{"compound": "chalcopyrite AgAlSe2", "method": "GGA-PBEsol", "highest Gamma-point phonon wavenumber of the calculated cell [1/cm]": 352.4}
{"compound": "CaN2", "space_group": "I4/mmm", "method": "HSE12", "average volume per atom [Å3/atom]": 12.7}
{"compound": "Sn3O4", "space_group": "P2_1/c", "method": "LDA", "remark": "without LO-TO splitting", "highest Γ-point phonon frequency [1/cm]": 701, "lab value": "Sn3O4 (monoclinic, P21/c): highest zone-centre phonon 700 cm⁻¹ (film, 295 K, Raman)"}
{"compound": "Bi2Si2O7", "space_group": "C2/m", "method": "r2SCAN+D3(BJ)-ATM", "low-frequency dielectric constant": 17.3}
{"compound": "Ca3AlGa2Si2TaO14", "space_group": "C2", "method": "GGA-PBEsol", "⟨ε∞⟩": 3.477, "zero-frequency electronic refractive index (directional average)": 1.865}
{"compound": "V2InC", "space_group": "P6_3/mmc", "method": "PET-MAD-S 1.6 (machine-learned potential)", "average volume per atom [Å3/atom]": 13.3}
{"compound": "BeZn2STe2", "space_group": "P6_3mc", "system": "-3% biaxial strain in the (11-20) plane", "method": "HSE12s", "computed electronic band gap [eV]": 1.45}
{"compound": "HfV3Si2C2", "space_group": "P3m1", "method": "GGA-PBEsol", "E_form [eV per atom]": -0.64}
{"compound": "HfTaCoNi", "space_group": "Amm2", "method": "r²SCAN", "average volume per atom [Å3/atom]": 14.9}
{"compound": "wurtzite CdS", "space_group": "P63mc", "system": "-1.5% uniaxial strain along [1-100]", "method": "WC", "computed lowest direct bandgap [eV]": 0.958, "lab value": "unstrained CdS (P63mc): band gap 2.42 eV (bulk)"}
{"compound": "ordered InPSTe0.5Se2.5", "space_group": "P1", "method": "r²SCAN", "low-frequency dielectric constant": 9.7}
{"compound": "Na2GeMoN4", "space_group": "I-4", "system": "+1.6% uniaxial strain along [001]", "method": "r2SCAN+D3(BJ)-ATM", "low-frequency dielectric constant": 12.1}